| Crystal | Symmetry | Case | expt. | Method | Cell volume per atom [Å³/atom] |
|---|---|---|---|---|---|
| Ca2NH | P-3m1 | - | Ca2NH (Fd-3m): volume = 16.28 Å³/atom (293 K, diffraction) | DFT (PBEsol) | 15.7 |
| Sc2Co2Al | Immm | - | - | MACE-MPA-0 (machine-learned potential) | 15.9 |
| NiAs-type scandium monotelluride | - | +1% uniaxial strain along [1-100] | - | r2SCAN meta-GGA | 25.8 |
| LaNi2As2 | I4/mmm | +0.75% biaxial strain in the (001) plane | - | r²SCAN-L | 17.5 |
| Ir4Ni | R-3m | -1% biaxial strain in the (0001) plane | - | DFT (PBEsol) | 13.2 |
| BaCd₂O₃ | P3̄m1, #164 | - | - | LAK | 16.0 |
| CaSrSeTe | R3m, #160 | - | - | HSE06 hybrid DFT | 31.6 |
| YNbN₂ | P6₃/mmc, #194 | +3% biaxial strain in the (0001) plane | - | r2SCAN meta-GGA | 12.7 |
| HgSbP | Cm, #8 | -1.6% uniaxial strain along [010] | - | rVV10 | 29.3 |
| FePdNi4 | F-43m | - | - | DFT (PBEsol) | 11.5 |
| RbO₃Cl | P2₁/m, #11 | - | RbO3Cl (R3m): volume = 17.51 Å³/atom (diffraction) | MACE-MPA-0 (machine-learned potential) | 21.5 |
| VMo₂N₃ | R32, #155 | - | - | revTPSS | 9.6 |
| tricopper silicide | Cmmm, #65 | - | - | DFT (PBEsol) | 11.6 |
| Sb₃AlSe₂S₂Te₂ | Cm, #8 | - | - | rVV10 | 28.7 |
| hcp palladium | - | - | Pd (Fm-3m): volume = 14.75 Å³/atom (diffraction) | optB88-vdW | 15.3 |
| beta-TaNO | P21/c | -1% biaxial strain in the (001) plane | unstrained TaNO (P21/c): volume = 10.66 Å³/atom (diffraction) | DFT (PBEsol) | 10.4 |